First-principles data

[PBEsol] MgBaSi [P4/nmm, #129] (remark: doubtful): mass density = 3.786 g/cm^3, cell length a = 4.552 Å, average distance from the Ba site to its 4 nearest neighbors = 3.218 Å [expt.: density = 3.76 g/cm³ (anti-PbFCl type, from cell volume, X-ray), a = 4.61, c = 7.87 Å (anti-PbFCl type)]
[rVV10] ordered PtBr0.5Cl2.5I [Cm, #8]: mass density = 5.746 g/cm^3, avg. NN distance r_NN = 2.466 Å, cell length a = 11.45 Å, lattice constant b = 7.723 Å, c lattice constant = 7.911 Å, β angle of the conventional unit cell = 131.9 deg
[r2SCAN] A15 V3Sn [Pm-3n, #223], (001) in-plane biaxial strain of -0.5%: mass density = 7.544 g/cm^3, avg. NN distance r_NN = 2.525 Å, smallest first-neighbour distance of tin = 2.750 Å, longest Sn bond length in the first coordination shell = 2.761 Å, lattice strain Δd/d_0 of the (001) planes = 0.446 %
[r2SCAN] Ba3Sc4O9 [R-3m, #166]: mass density = 5.303 g/cm^3, avg. NN distance r_NN = 2.193 Å, cell length a = 5.789 Å, c lattice constant = 23.82 Å, average distance from the Sc site to its 6 nearest neighbors = 2.130 Å
[r2SCAN] Y3SbAsSe [C2]: mass density = 5.731 g/cm^3, avg. NN distance r_NN = 2.921 Å, average distance d_avg from Sb to the 6 nearest atoms = 3.017 Å, average distance d_avg from As to the 6 nearest atoms = 2.915 Å
[r2SCAN] ZnSnAsSb [I212121, #24]: mass density = 5.575 g/cm^3, avg. NN distance r_NN = 2.570 Å, cell length a = 6.081 Å, lattice constant b = 6.094 Å, c lattice constant = 12.24 Å, average distance from the Zn site to its 4 nearest neighbors = 2.560 Å
[r2SCAN] ZrRhPdCu [Pmmm]: mass density = 10.04 g/cm^3, avg. NN distance r_NN = 2.690 Å, cell length a = 3.672 Å, lattice constant b = 3.931 Å, c lattice constant = 4.172 Å, average distance from the Cu site to its 12 nearest neighbors = 2.778 Å
[r2SCAN] Ti6Zn2C [P-62m, #189]: mass density = 5.388 g/cm^3, avg. NN distance r_NN = 2.477 Å, cell length a = 6.982 Å, c lattice constant = 3.139 Å, average distance from the Zn site to its 9 nearest neighbors = 2.694 Å
[r2SCAN] Cu3In2 [P-3m1, #164]: mass density = 8.399 g/cm^3, avg. NN distance r_NN = 2.560 Å, cell length a = 4.217 Å, c lattice constant = 5.397 Å, mean first-shell distance at the Cu site = 2.658 Å
[r2SCAN] SrPdH6 [R-3m, #166]: mass density = 4.006 g/cm^3, avg. NN distance r_NN = 1.750 Å, cell length a = 4.827 Å, c lattice constant = 12.33 Å, average distance from the Pd site to its 6 nearest neighbors = 1.618 Å
[r2SCAN] Sc2MnNi2Sn [P-3m1]: mass density = 6.427 g/cm^3, avg. NN distance r_NN = 2.675 Å, cell length a = 4.514 Å, c lattice constant = 5.576 Å, average distance from the Ni site to its 14 nearest neighbors = 3.020 Å
[HSE06] Cs2Pt3Se4 [Fmmm]: mass density = 7.022 g/cm^3, avg. NN distance r_NN = 2.769 Å, cell length a = 6.688 Å, lattice constant b = 11.40 Å, c lattice constant = 14.48 Å, average distance d_avg from Cs to the 15 nearest atoms = 3.950 Å
[r2SCAN] bcc Ba, (001) in-plane biaxial strain of +1.5%: mass density = 3.444 g/cm^3, avg. NN distance r_NN = 4.415 Å, smallest first-neighbour distance of barium = 4.415 Å, longest Ba bond length in the first coordination shell = 4.415 Å, lattice strain Δd/d_0 of the (001) planes = -1.315 % [expt.: unstrained Ba (Im-3m): density = 3.594 g/cm³ (at STP)]
[r2SCAN] Ti2MoSi [P42/mmc, #131]: mass density = 6.106 g/cm^3, avg. NN distance r_NN = 2.521 Å, cell length a = 4.905 Å, c lattice constant = 4.968 Å, average distance from the Ti site to its 14 nearest neighbors = 2.865 Å
[r2SCAN] ordered AlP0.8Sb0.2 [R3m, #160]: mass density = 2.854 g/cm^3, avg. NN distance r_NN = 2.395 Å, cell length a = 3.966 Å, c lattice constant = 48.77 Å, average distance from the P site to its 4 nearest neighbors = 2.400 Å
[r2SCAN] Ca2LaNbO6 [R-3, #148]: mass density = 4.686 g/cm^3, avg. NN distance r_NN = 2.107 Å, cell length a = 5.929 Å, c lattice constant = 14.25 Å, average distance from the Ca site to its 9 nearest neighbors = 2.739 Å
[r2SCAN] Al5As3Sb2 [R3m]: mass density = 3.939 g/cm^3, avg. NN distance r_NN = 2.502 Å, cell length a = 4.155 Å, average distance from the Al site to its 4 nearest neighbors = 2.549 Å
[r2SCAN] Sc2SnC [R-3m, #166]: mass density = 5.011 g/cm^3, avg. NN distance r_NN = 2.512 Å, cell length a = 3.376 Å, c lattice constant = 22.22 Å, average distance from the C site to its 6 nearest neighbors = 2.294 Å
[r2SCAN] AgCuCdGeS4 [I-4]: mass density = 4.726 g/cm^3, avg. NN distance r_NN = 2.328 Å, cell length a = 5.611 Å, c lattice constant = 10.82 Å, average distance from the Cd site to its 4 nearest neighbors = 2.569 Å
[r2SCAN] ordered Cs1.5Rb0.5N3Br [P4, #75]: mass density = 3.737 g/cm^3, avg. NN distance r_NN = 2.273 Å, cell length a = 6.294 Å, c lattice constant = 8.167 Å, average distance from the Br site to its 18 nearest neighbors = 4.052 Å
[r2SCAN] Ru7Co [Fm-3m, #225]: mass density = 12.08 g/cm^3, avg. NN distance r_NN = 2.651 Å, cell length a = 7.497 Å, average distance from the Ru site to its 12 nearest neighbors = 2.651 Å
[r2SCAN] ordered In0.5Ga0.5 [P-6m2, #187]: mass density = 6.764 g/cm^3, avg. NN distance r_NN = 3.092 Å, cell length a = 3.267 Å, c lattice constant = 4.900 Å, average distance from the In site to its 12 nearest neighbors = 3.180 Å
[r2SCAN] LaRh2B2C [I4/mmm, #139]: mass density = 8.077 g/cm^3, avg. NN distance r_NN = 1.948 Å, cell length a = 3.884 Å, c lattice constant = 10.31 Å, average distance from the C site to its 2 nearest neighbors = 1.501 Å [expt.: a = 3.896, c = 10.247 Å (polycrystal, powder X-ray diffraction)]
[r2SCAN] CuSiAsSe [R3m, #160]: mass density = 4.934 g/cm^3, avg. NN distance r_NN = 2.302 Å, cell length a = 3.871 Å, c lattice constant = 19.10 Å, average distance from the Si site to its 4 nearest neighbors = 2.397 Å
[r2SCAN] CdZn5Te6 [P3m1]: mass density = 5.627 g/cm^3, avg. NN distance r_NN = 2.659 Å, cell length a = 4.367 Å, c lattice constant = 21.53 Å, average distance from the Cd site to its 4 nearest neighbors = 2.787 Å
[r2SCAN] ScInO3 [Pna21, #33]: mass density = 5.840 g/cm^3, avg. NN distance r_NN = 2.088 Å, cell length a = 5.541 Å, lattice constant b = 5.417 Å, c lattice constant = 7.873 Å, average distance from the Sc site to its 5 nearest neighbors = 2.112 Å
[r2SCAN] Tl3H2F [I4/mmm, #139]: mass density = 7.902 g/cm^3, avg. NN distance r_NN = 2.337 Å, cell length a = 3.695 Å, average distance from the Tl site to its 6 nearest neighbors = 2.821 Å
[r2SCAN] Ta3Te4 [P63/m, #176]: mass density = 9.556 g/cm^3, avg. NN distance r_NN = 2.809 Å, cell length a = 10.78 Å, c lattice constant = 3.636 Å, average distance from the Ta site to its 8 nearest neighbors = 2.879 Å
[r2SCAN] Hf3TiC4 [Cmmm]: mass density = 10.98 g/cm^3, avg. NN distance r_NN = 2.269 Å, cell length a = 6.462 Å, lattice constant b = 9.136 Å, c lattice constant = 3.236 Å, average distance from the Ti site to its 6 nearest neighbors = 2.254 Å
[r2SCAN] RbLuTe2 [R-3m]: mass density = 5.901 g/cm^3, avg. NN distance r_NN = 3.203 Å, cell length a = 4.443 Å, c lattice constant = 25.46 Å, average distance from the Rb site to its 6 nearest neighbors = 3.637 Å
[r2SCAN] LuOBr [P4/nmm]: mass density = 7.407 g/cm^3, avg. NN distance r_NN = 2.502 Å, cell length a = 3.765 Å, c lattice constant = 8.570 Å, average distance from the Lu site to its 4 nearest neighbors = 2.188 Å [expt.: a = 3.765, c = 8.354 Å (293 K, diffraction)]
[HSE06] SrPb4Se5 [Immm, #71]: mass density = 7.325 g/cm^3, avg. NN distance r_NN = 3.090 Å, cell length a = 4.381 Å, lattice constant b = 6.189 Å, c lattice constant = 21.93 Å, average distance from the Pb site to its 6 nearest neighbors = 3.095 Å